Simulation summary

We ran DFT (PBEsol) on intermetallic La3RuZn2 (P4/mmm, #123) (-2.4% (001) biaxial strain) (remark: without LO-TO splitting) and found that its top optical phonon is 137 cm-1.

When intermetallic In2Al (I4/mcm, #140) is calculated with hybrid DFT (HSE06) (remark: without LO-TO splitting), the top optical phonon is 310 cm-1.

When intermetallic WRh3 (Pm-3m, #221) is calculated with AM05 (remark: without LO-TO splitting), the top optical phonon is 229 cm-1.

We ran SevenNet-0 (machine-learned potential) on intermetallic Sc2CdIn (Fm-3m, #225) (remark: without LO-TO splitting) and found that its top optical phonon is 140 cm-1.

When intermetallic Ca2AuAg (P4/mmm, #123) is calculated with DFT-LDA (remark: without LO-TO splitting), the top optical phonon is 209 cm-1.

When ZnTe (F-43m) (at 6 GPa) is calculated with DFT (PBEsol) (remark: without LO-TO splitting), the top optical phonon is 212 cm-1. As measured, ZnTe (F-43m) at ambient pressure has a highest zone-centre phonon of 176.8 cm⁻¹ (inelastic neutron scattering at room temperature).

When intermetallic CaAuZn2Pb (I4mm, #107) is calculated with MACE-MPA-0 (machine-learned potential) (remark: without LO-TO splitting), the top optical phonon is 141 cm-1.

When intermetallic Zr2MnVPt4 (Cmmm, #65) is calculated with DFT (r2SCAN) (remark: without LO-TO splitting), the top optical phonon is 251 cm-1.

When LuO2 (P-1) is calculated with DFT (r2SCAN) (remark: without LO-TO splitting), the top optical phonon is 966 cm-1.

When Pt2Si (I4/mmm) (+1.2% biaxial strain in the (100) plane) is calculated with DFT (r2SCAN) (remark: without LO-TO splitting), the top optical phonon is 326 cm-1.

When Cu2InGaTe2Se2 (P1, #1) is calculated with PET-OMAD-S (machine-learned potential) (remark: without LO-TO splitting), the top optical phonon is 219 cm-1.

When Y2HfTi3Ir4 (C222) (+1.6% uniaxial strain along [100]) is calculated with DFT (r2SCAN) (remark: without LO-TO splitting), the top optical phonon is 321 cm-1.

When RhPdZnAl (P4mm) (at 6 GPa) is calculated with N12 (remark: without LO-TO splitting), the top optical phonon is 328 cm-1.

We ran r2SCAN+D4 on Na3TeF (Pm-3m, #221) (uniaxial strain ∥ [111]: +1.2%) (remark: without LO-TO splitting) and found that its top optical phonon is 244 cm-1.

We ran MACE-MPA-0+D3(BJ) (machine-learned potential) on calcium zinc oxide (Ca4ZnO5) (I4, #79) (sheared by +1.8% between the [001] and [110] axes) (remark: without LO-TO splitting) and found that its top optical phonon is 441 cm-1.

When intermetallic CuAg (Pmmn, #59) is calculated with AM05 (remark: without LO-TO splitting), the top optical phonon is 208 cm-1.

When Zn8S6SeTe (R3m, #160) is calculated with DFT (r2SCAN) (remark: without LO-TO splitting), the top optical phonon is 334 cm-1.

We ran DFT (PBEsol) on CaHe2ZrF6 (Fm-3m) (remark: without LO-TO splitting) and found that its top optical phonon is 618 cm-1.

We ran hybrid DFT (HSE06) on Au2In2S3Se (C2) (remark: without LO-TO splitting) and found that its top optical phonon is 346 cm-1.

We ran PET-MAD-S 1.6 (machine-learned potential) on lead germanide (PbGe3) (R3m, #160) (remark: without LO-TO splitting) and found that its top optical phonon is 264 cm-1.

When vanadium telluride (VTe2) (P-3m1, #164) (sheared by +3.6% between the [1-100] and [0001] axes) is calculated with rVV10 (remark: without LO-TO splitting), the top optical phonon is 248 cm-1.

We ran DFT (r2SCAN) on titanium nitride (TiN) (P63/mmc, #194) (remark: without LO-TO splitting) and found that its top optical phonon is 639 cm-1.

When lead germanide (PbGe7) (Pmm2, #25) is calculated with GFN1-xTB (tight binding) (remark: without LO-TO splitting), the top optical phonon is 224 cm-1.

We ran PET-MAD-S 1.6 (machine-learned potential) on BaGe2F6 (Immm, #71) (remark: without LO-TO splitting) and found that its top optical phonon is 412 cm-1.